Calculated properties

compound; symmetry; case; method; volume [A^3/atom]; lab value
Na2Ti2NbTe5; Pmm2; -; DFT-r2SCAN; 25.6; -
Sr3VO5; P4/nbm; -; r²SCAN+U; 14.2; -
Y7Ge; P2_1/c; spin-paired calculation; DFT-r2SCAN; 31.4; -
Ni2CoS6; Pnnm; -; DFT-r2SCAN; 15.2; -
BaTi2O4; P-1; -; r²SCAN+U; 14.5; -
Bi2MnHfS6; Pbcn; -; r²SCAN+rVV10; 22.0; -
NbCrCo2; Cmcm; spin-paired calculation; DFT-r2SCAN; 12.3; -
LiFeGe; P2_1/m; -; DFT-r2SCAN; 14.6; -
Bi2CuCoO6; P2_1/m; -; r²SCAN+U+rVV10; 12.9; -
Mn4CuAl4Ge; P4/m; -; DFT-r2SCAN; 13.7; -
Mg2ZrO4; P-4m2; -; DFT-r2SCAN; 11.5; -
Zn2O; P-4m2; -; DFT-r2SCAN; 12.7; -
Zn2InAsN4; Pc; -; DFT-r2SCAN; 12.4; -
ScZrPt6; R-3m; -; DFT-r2SCAN; 16.0; -
Na8Sn4O11; P1; -; DFT-r2SCAN; 12.6; -
Sc4Mg3Ag3; P4mm; -; DFT-r2SCAN; 21.0; -
InSbO3; C2; -; r²SCAN+rVV10; 14.2; -
FeRuPd2; I4/mmm; -; DFT-r2SCAN; 14.3; -
Sn4SbSe7; Cm; -; rev-vdW-DF2; 27.2; -
beta-LiAsSe2; -; -; r²SCAN+rVV10; 21.9; volume 21.74 Å³/atom (100 K, diffraction)
PdCrSe3; P-31m; -; HSE06+D3; 18.6; -
CoC4; P-3m1; -; r²SCAN+rVV10; 7.8; -
BeSb2; C2/c; -; r²SCAN+rVV10; 25.9; -
AuGa3O6; P2/m; -; DFT-r2SCAN; 12.3; -
YbFeSiO5; P-1; -; DFT-r2SCAN; 11.0; -
Ba3FeTiN4; P-42m; -; DFT-r2SCAN; 22.6; -
Fe2CoAl5; P4/mmm; -; DFT-r2SCAN; 12.3; -
BaSn2AsN; P-1; -; DFT-r2SCAN; 26.9; -
Mg3Au; Pmmn; -; DFT-r2SCAN; 18.9; Mg3Au (P-3c1): volume 19.73 Å³/atom (diffraction)
WRe3C2; P6_3/mmc; -; DFT-r2SCAN; 11.7; -
MgNiGe3As4; P-1; -; r²SCAN+rVV10; 20.9; -
MnGeSbO6; Pmn2_1; -; r²SCAN+U; 10.7; -